Simulation summary

Task: estimate the DFT-PBEsol result for O2SSrZr (space group P4mm).
Answer: calculated band gap 3.06 eV

Q: What does GLLB-SC give for Mg2SeTe (space group I-42d) (biaxial ε_∥ = +1.5%, (100) plane)?
A: The calculated band gap is 4.47 eV.

Q: What does hybrid DFT (HSE06) give for InLaO3 (space group P63/mmc) (under uniaxial strain of -2% in the [11-20] direction)?
A: The calculated band gap is 3.66 eV.

Q: What does DFT (LDA) give for half-Heusler GePtTi (space group F-43m) (biaxial ε_∥ = +1.5%, (110) plane)?
A: The calculated band gap is 0.71 eV.

Q: What does hybrid DFT (HSE06) give for TiAl7 (space group P2/m)?
A: The calculated band gap is 0.00 eV.

Task: estimate the hybrid DFT (HSE06) result for Al5As3P2 (space group I-4m2).
Answer: calculated band gap 2.14 eV

Task: estimate the HSE06+D3(BJ) result for Br6K2Th (space group P-31m).
Answer: calculated band gap 5.53 eV

Q: What does PBEsol+D3(BJ) give for Br6LuRbZn (space group P312)?
A: The calculated band gap is 3.33 eV.

Q: What does hybrid DFT (HSE06) give for Ag2BaPtSi (space group I4mm)?
A: The calculated band gap is 0.00 eV.

Task: estimate the DFT-PBEsol result for Nb4W (space group C2/m).
Answer: calculated band gap 0.00 eV

Q: What does HISS give for Cu2GeLaSi (space group I4mm)?
A: The calculated band gap is 0.00 eV.

Q: What does r2SCAN+D3(BJ) give for NiTe (space group R-3m) (under uniaxial strain of +2% in the [1-100] direction)?
A: The calculated band gap is 0.00 eV.

Q: What does hybrid DFT (HSE06) give for CuSbTe (space group Pmn21)?
A: The calculated band gap is 0.00 eV.

Experimentally, unstrained CGaMo2 (MAX phase, P63/mmc) has a band gap of 0 eV (a metal, no gap).
Task: estimate the OFR2 result for CGaMo2 (space group R-3m) (at the lattice parameters of Cr2GaC).
Answer: calculated band gap 0.00 eV

Q: What does GLLB-SC give for Al2AsP (space group P3m1)?
A: The calculated band gap is 2.96 eV.

Q: What does hybrid DFT (HSE06) give for AlAsN2Zr4 (space group P-6m2)?
A: The calculated band gap is 0.00 eV.

Task: estimate the hybrid DFT (HSE06) result for AgCuGa2S2Te2 (space group C2).
Answer: calculated band gap 1.37 eV

When AlN (P63mc) is measured, the band gap is 6.2 eV (2H, 300 K).
Task: estimate the hybrid DFT (HSE06) result for wurtzite AlN (space group P63mc).
Answer: calculated band gap 5.62 eV

Q: What does GW (G0W0 from r2SCAN) give for S2Te3Zn5 (space group Imm2)?
A: The calculated band gap is 2.08 eV.

Task: estimate the DFT-PBEsol result for MgZnSSe (space group P-4m2) (+2% biaxial strain in the (001) plane).
Answer: calculated band gap 1.97 eV

Task: estimate the DD-RSH-CAM result for BaLaO6SrTa (space group R3).
Answer: calculated band gap 6.40 eV

Experiment gives unstrained SnS2 (P-3m1) a band gap of 2.31 eV.
Q: What does r2SCANh give for 2H-SnS2 (space group P-3m1) (-1.6% biaxial strain in the (10-10) plane)?
A: The calculated band gap is 2.37 eV.

Q: What does r2SCAN+rVV10 give for MgO2Sr (space group P3121)?
A: The calculated band gap is 3.83 eV.

Task: estimate the r2SCAN0 result for AlAs3BGa (space group P3m1).
Answer: calculated band gap 1.88 eV

Q: What does PBE0 give for AlIn3NP3 (space group Cm) (applied [100]–[010] shear of +1.2%)?
A: The calculated band gap is 1.10 eV.

Task: estimate the DFT (r2SCAN) result for CuNi2Ru (space group P-6m2) (biaxial ε_∥ = +0.5%, (11-20) plane).
Answer: calculated band gap 0.00 eV

In experiments on AlCl4Cu (P-42c), the optical gap is 4.3 eV (powder, diffuse reflectance edge).
Q: What does PBEsol0 give for AlCl4Cu (space group I-4)?
A: The calculated band gap is 5.41 eV.

Q: What does TPSSh give for La2O5Se (space group Aem2) (8 GPa)?
A: The calculated band gap is 3.94 eV.

Task: estimate the DFT (r2SCAN) result for AlGa3In2Sb6 (space group P1).
Answer: calculated band gap 0.42 eV

Task: estimate the hybrid DFT (HSE06) result for TiMoSi2C4 (space group P3m1) (at 4 GPa).
Answer: calculated band gap 0.00 eV

Task: estimate the B3LYP result for MoSe4V (space group P-6m2).
Answer: calculated band gap 0.89 eV

Q: What does PBEsol+SOC give for CoScSi (space group P4/nmm)?
A: The calculated band gap is 0.00 eV.